Simulation summary

Q: What does optB88-vdW give for rhombohedral Bi (R-3m)?
A: The modulus of elasticity in shear (isotropic) is 14.8 GPa, the tensile modulus (isotropic) is 38.7 GPa, the ν_iso is 0.305, the elastic constant C11 is 72.0 GPa, the elastic constant C12 is 23.4 GPa and the elastic constant C13 is 22.8 GPa.
In the lab, it shows a shear modulus of 12 GPa (cast), a Young's modulus of 32 GPa (rhombohedral), a Poisson's ratio of 0.33 (293 K, isotropic solid), a C11 of 63.5 GPa (single crystal, 301 K, adiabatic), a C12 of 24.9 GPa (single crystal, 295 K) and a C13 of 24.7 GPa (trigonal, single crystal, 298 K, adiabatic).

Q: What does DFT (LDA) give for Magnéli phase W₁₀O₂₉?
A: The spin moment at the W site is 0.00 μ_B.

Q: What does r2SCANh give for tetragonal TlS (I4/mcm)?
A: The calculated smallest direct gap is 1.77 eV.
When TlS (TlS II, α-NaFeO2 type, R-3m) is measured, the optical gap is 1.0 eV (298 K, high-pressure phase retained at ambient pressure, uncertainty 0.1 eV, optical absorption).

Task: estimate the DFT (LDA) result for Ag7AsS6 (P213).
Answer: a 10.207 angstrom
Experimentally, it has a = 10.475 Å (diffraction).